r²SCAN+rVV10 run on ZnGaSbTe in R3m, (10-14) surface finished: surface energy per unit area = 0.73 J m-2
DFT-r2SCAN run on BaTiO3 in Amm2 finished: formation enthalpy = -3.41 eV per atom; vs experiment: BaTiO3 (P4mm): formation enthalpy -1660 kJ/mol (298 K, Barin's thermochemical tables)